Calculated properties

Lu2Si2O7 [Fd-3m] (+1% uniaxial strain along [110], other dimensions held) was studied in r²SCAN, where its E(ε) − E(0) equals 1.054 meV/atom and its uniaxial tensile stress (negative in compression) equals 4.409 GPa.

Within GGA-PBE, monoclinic As₂Ga₃In₂P₃ [Cm, no. 8] is found to have a unit-cell parameter a of 13.55 Å, a unit-cell parameter b of 4.087 Å, a unit cell dimension c of 9.990 Å, a ρ_calc of 4.692 g/cc, an average nearest-neighbour interatomic distance of 2.442 Å and a lattice angle β of the conventional cell of 119.3 degrees.

rhombohedral AlO₃V [R32, no. 155] was studied in HSE, where its maximum spin magnetic moment on a single atom equals 1.880 μ_B.

Within Tersoff (force field), wurtzite Si₀.₅Ge₀.₅ [P6₃mc, no. 186] (+1% axial strain in the [1-100] direction) is found to have a minimum optical phonon frequency ω_min at the Γ point (imaginary modes negative) of 124.8 cm⁻¹.

Within PBE+D3, monoclinic ordered Bi₂Se₁.₅Te₁.₅ [Pm, no. 6] (ε_biax = +0.5% in the (001) plane) (remark: doubtful: the k-points may have missed a band edge, or a crossing of bands) is found to have a CBM effective mass of 0.12 m₀.

Experimentally, PtPb (P63/mmc) has a = 4.26, c = 5.47 Å (powder X-ray diffraction). Within r²SCAN, PtPb [P63/mmc] is found to have a ρ_calc of 14.89 g/cc, an average nearest-neighbour interatomic distance of 2.808 Å, a unit-cell parameter a of 4.333 Å, a unit cell dimension c of 5.517 Å and an average distance from the Pb site to its 6 nearest neighbors of 2.857 Å.

Within GGA-PBEsol, rhombohedral BaClPSn [R3m, no. 160] is found to have a directional harmonic mean hole mass ⟨1/m_h*⟩⁻¹ of 0.862 m₀, a G_Hill of 14.57 GPa, an aggregate Young's modulus Y (VRH) of 36.57 GPa, a second-order elastic constant C11 of 55.95 GPa and a second-order elastic constant C12 of 16.76 GPa.

When AgSc (Pm-3m) is measured, the formation enthalpy is -52.5 kJ/mol. Within GGA-PBEsol, CsCl-type AgSc is found to have a ΔH_f of -0.30 eV/atom.

Within r²SCAN, cubic AgLiMg₂ [Fm-3m, no. 225] is found to have a calculated electronic band gap of 0.00 eV.

Within HSEsol, a sheet of HfSnS2Se2 (+0.5% uniaxial strain along a shortest lattice vector) (remark: doubtful) is found to have an electron affinity of 6.16 eV.

As measured, Al (phase not stated) has a band gap of 0 eV (a metal, no gap). hexagonal Al [P6/mmm, no. 191] was studied in SCAN, where its calculated electronic band gap equals 0.00 eV.

Within DFT-LDA, Pt4S2Se3Te3 [P3m1] (remark: doubtful: it includes the strain energy of another functional's geometry) is found to have a ΔH_f of -0.36 eV/atom.

hexagonal CoN₄Sc₂Si [P-6m2, no. 187] was studied in PW91 (remark: doubtful: it includes the strain energy of another functional's geometry), where its ΔH_f equals -0.74 eV/atom.

Within GGA-PBE, monoclinic C₄MoNbTa₂ [Cm, no. 8] is found to have a density of states N(E) averaged over approximately E_F ± 0.2 eV of 0.297 states/eV per atom.

hexagonal Fe₃GeZr₂ [P6₃/mmc, no. 194] (AFM stacking of FM (0001) layers) was studied in GGA-PBEsol (remark: doubtful: it includes the strain energy of another functional's geometry), where its E − E_FM (reference started ferromagnetic) equals 9.69 meV per Fe atom.

Within GGA-PBE, tetragonal BiO₄Sb [I4₁/a, no. 88] (under 7.5 GPa) is found to have a ΔV/V_0 of -5.769 %.

orthorhombic Co₂FeMnNi₄ [Pmm2, no. 25] (+2% axial strain in the [100] direction) was studied in MACE-MPA-0 (machine-learned potential), where its E(ε) − E(0) equals 2.008 meV/atom and its uniaxial tensile stress (negative in compression) equals 2.982 GPa.

Within PBE+rVV10L, trigonal ordered GaTe₀.₂₅Se₀.₇₅ [P3m1, no. 156] is found to have a directional harmonic mean hole mass ⟨1/m_h*⟩⁻¹ of 0.145 m₀.

Zr2TiGeO8 [Cm] (-2.4% biaxial strain in the (010) plane) was studied in r²SCAN, where its average volume per atom equals 12.7 Å^3/atom.

Measurements on Fe2GeO4 (Fd-3m) find an ordered moment of 4.05 μB (for Fe, the largest amplitude of a modulated moment, at 1.8 K, by neutron diffraction, on a powder). spinel Fe₂GeO₄ (under 6 GPa) was studied in GGA-PBE, where its density of states N(E) averaged over approximately E_F ± 0.4 eV equals 0.462 states/eV per atom, its electron spin polarization in an energy window around E_F equals -99.03 % and its maximum spin magnetic moment on a single atom equals 3.391 μ_B.

Within GGA-PBEsol, trigonal CdMgSSe [P3m1, no. 156] is found to have a second-order elastic constant C33 of 82.84 GPa, a second-order elastic constant C44 of 13.81 GPa, a ν (Hill average) of 0.368, a longitudinal acoustic velocity (polycrystalline average) of 4.322 km/s, a transverse acoustic velocity v_T in polycrystalline form of 1.972 km/s and a Θ_D (elastic) of 225.2 K.

orthorhombic Ca₃PSb [Pmm2, no. 25] (ε_biax = -2.25% in the (010) plane) was studied in HSE06@PBE, where its calculated electronic band gap equals 0.75 eV.

Within r2SCAN+D3(BJ), monoclinic S₃Se₄TeW₄ [Cm, no. 8] (+0.8% axial strain in the [010] direction) is found to have a largest Te–ligand distance in the first coordination shell of 2.701 Å and an average lateral strain of -0.152 %.

When unstrained CSi (3C, F-43m) is measured, the smallest direct gap is 5.8 eV (X5v-X1c critical point transition, assigned with band calculation, reflectivity). Within HSE06@PBE, trigonal CSi [P3m1, no. 156] (+2% axial strain in the [0001] direction) is found to have a calculated minimum direct band gap of 3.921 eV.